1. α-cobalt iodide(10-10) surface: r2SCAN+rVV10 surface energy 0.3 J/m²
2. CoPSc2 in Amm2: DFT-r2SCAN magnetic moment 0.0 μB per atom
3. NaNbS6 in Cc: r2SCAN+rVV10 formation energy -0.8 eV per atom
4. Na2O3Zn2 in P2_1/c: DFT-HSE06 calculated band gap 2.7 eV
5. Cu2GeMgTe4 in I-42m: phonons at Γ and the response to a field (r2SCAN+rVV10) static permittivity, as AMSET was given it 13.9, polar phonon's effective energy 28 meV
6. lithium calcium germanate in I-42m: Boltzmann equation in r2SCAN share of the lattice thermal conductivity that is tunnelling between modes at 300 K by the Boltzmann equation in r2SCAN 4.53 %, ratio of the best direction's lattice thermal conductivity to the worst's at 300 K by the Boltzmann equation in r2SCAN 1.55, lattice thermal conductivity in its worst direction at 300 K by the Boltzmann equation in r2SCAN 5.70 W/(m K), mean width of the phonons, as a share of their frequency, at 300 K by the Boltzmann equation in r2SCAN 1.89 %, mean lattice thermal conductivity at 300 K by the Boltzmann equation in r2SCAN 7.79 W/(m K), mean lattice thermal conductivity in r2SCAN at 300 K in grains of 20 nm 4.08 W/(m K)
7. FeMnP2 in Pmc2_1: r2SCAN, from the optical spectrum plasma energy of the free electrons 1.99 eV
8. B2C2La(102) surface in P4/mbm: DFT-r2SCAN surface energy 1.7 J/m²
9. Ga2AlN3 in Imm2: DFT-HSE06 magnetic moment 0.0 μB per atom
10. Ta5Ti2 in C2/m: DFT-r2SCAN density 13.32 g/cm³, energy above competing phases 63 meV/atom, cohesive energy 6.97 eV/atom, states at Fermi level 1.26 per eV per atom
11. Al3CoLu2(10-12) surface in P6_3/mmc: DFT-r2SCAN surface energy 1.6 J/m²
12. lithium dititanate(010) surface in Ccc2: DFT-r2SCAN ionization energy 6.8 eV
13. Hf2N3Sc in C2/m: r2SCAN+rVV10 bulk modulus 263 GPa
14. SnYZn(10-14) surface in P6_3/mmc: r2SCAN+rVV10 surface energy 1.2 J/m²
15. Te5Tl7 in C2/m: DFT-r2SCAN shear modulus 6 GPa, Young's modulus 15 GPa
16. NdCo2Ge2 in I4/mmm: DFT-PBEsol formation energy -0.6 eV per atom
17. AlCdCuTe3 in Cc: DFT-r2SCAN volume 30 Å³ per atom
18. Sr3Zn4Al2 in C2/m, (100) surface: DFT-PBEsol surface energy 0.7 J/m²
19. ordered Mg0.5Hg0.5O in R-3m: DFT-HSE06 volume 12 Å³ per atom
20. AuInS2(100) surface in I-42d: DFT-r2SCAN (remark: perhaps lowered by a distortion) surface energy 0.1 J/m²
21. OTeZr in P4/nmm: DD-r2SCANH with spin-orbit coupling excess of the least direct gap over the band gap by DD-r2SCANH 0.26 eV
22. Al5Si in P4/mmm: DFT-r2SCAN density 2.91 g/cm³, energy above competing phases 100 meV/atom, cohesive energy 3.67 eV/atom, states at Fermi level 0.37 per eV per atom
23. Co3SiU2(10-13) surface in P6_3/mmc: DFT-r2SCAN surface energy 2.2 J/m²
24. AsIn3P2(13-3) surface in Cc: r2SCAN+rVV10 surface energy 0.8 J/m²
25. As2CdSn2(01-12) surface in R-3m: r2SCAN+rVV10 work function 4.3 eV
26. BaZn(CO3)2 in R-3: r2SCANh magnetic moment 0.0 μB per atom
27. CuNiZr2 in P2_1/m: DFT-r2SCAN shear modulus 47 GPa, Young's modulus 127 GPa
28. LiSn in Fd-3m: r2SCAN+rVV10 volume 23 Å³ per atom; vs measured: LiSn (P2/m): volume 20.53 Å³/atom (diffraction)
29. Cd4Te3S in R3m: DFT-r2SCAN formation energy -0.6 eV per atom
30. Na2Zn2Si2O7 in Ama2: r2SCANh formation energy -2.4 eV per atom
31. Pt5Rh2(310) surface in C2/m: DFT-r2SCAN surface energy 2.1 J/m²
32. CaCo2F6 in P-31m: r2SCAN+U volume 13 Å³ per atom